Crystal & Space group & Case & lab value & Method & Calculated E$_g$ [eV] \\
\hline
h-boron nitride & - & at 1 gigapascals & BN (hexagonal, P63/mmc) at ambient pressure: band gap 5.9 eV (direct) & DFT (PBEsol) & 3.27 \\
Li2 O6 Te1 Zr1 & R3 & - & band gap 4.08 eV & revTPSS & 3.04 \\
As2 Bi1 Mg6 Sb1 & Ama2 & - & - & r2SCAN meta-GGA & 0.77 \\
half-Heusler YNiBi & - & (001) in-plane biaxial strain of +3%, no out-of-plane cell relaxation & - & DFT (PBE) & 0.00 \\
S1 Se1 Zn2 & P3m1 & - & - & WC & 1.43 \\
Sc2InN3 & P-3m1 & +1% biaxial strain in the (0001) plane & - & HSEsol & 2.15 \\
GeZrO4 & P-4m2 & - & - & PBE0@PBE & 3.26 \\
Co1 Rh1 Ru2 & Pmm2 & (001) in-plane biaxial strain of +3%, no out-of-plane cell relaxation & - & r2SCAN meta-GGA & 0.00 \\
Al1 In1 P2 & P-4m2 & - & In0.5Al0.5P (zincblende random alloy, F-43m): smallest direct gap 2.6 eV (film, low-temperature optical absorption) & GW (G0W0@PBEsol) & 2.17 \\
MgGeO2 & P4mm & - & - & r2SCAN meta-GGA & 1.78 \\
thortveitite-type magnesium pyroarsenate & C2/m & - & - & r2SCAN meta-GGA & 4.08 \\
Ge1 O4 Sn1 & P2$_1$/c & - & - & PBE0@PBE & 3.16 \\
K1 O2 S1 Sb1 & P4mm & +6.75% [001]/[110] shear strain & - & DFT-LDA & 0.00 \\
As1 Ga4 In1 P4 & R3m & - & - & r2SCAN meta-GGA & 1.27 \\
silicon & - & - & band gap 1.14 eV (diamond) & HSE06 hybrid DFT & 1.20 \\
Br6 Cs3 Y1 & Fm-3m & at 3 gigapascals & - & WC & 4.37 \\
SnGe3Si2N8 & Pm & -0.5% biaxial strain in the (001) plane & - & DFT (PBE) & 2.03 \\
Ba1 Ga4 Sr1 Te8 & C2 & uniaxial ε_[001] = +1.5%, ε$_⊥$ = 0 & - & HSE06@PBE & 0.76 \\
Au1 O2 Rb3 & R-3c & - & - & DFT (PBE) & 1.92 \\
As2 Be1 Pb1 & R3m & at the lattice parameters of BeSnAs$_2$ & - & DFT (PBE) & 0.00 \\
calcia & - & - & band gap 7.0 eV & HSE06 hybrid DFT & 5.33 \\
B3 magnesium selenide & - & - & band gap 4.05 eV (zinc blende, 300 K) & GW (G0W0@PBE) & 4.06 \\
Br1 I1 In2 & Cm & - & - & DFT-LDA & 0.57 \\
Cd2SSe & P-4m2 & -2.4% biaxial strain in the (001) plane & - & HSE06@PBE & 1.48 \\